Simulation summary

S (space group P3₁21), +2.25% biaxial strain in the (0001) plane
functional: revPBE+D3
average volume per atom: 26.6 Å^3/atom
expt.: unstrained S (Fddd): volume 25.76 Å³/atom (298 K, diffraction)

HfTa₂TiSi₄ (space group Pmmm), at 15 GPa
functional: PET-OMat-S (machine-learned potential)
average volume per atom: 14.7 Å^3/atom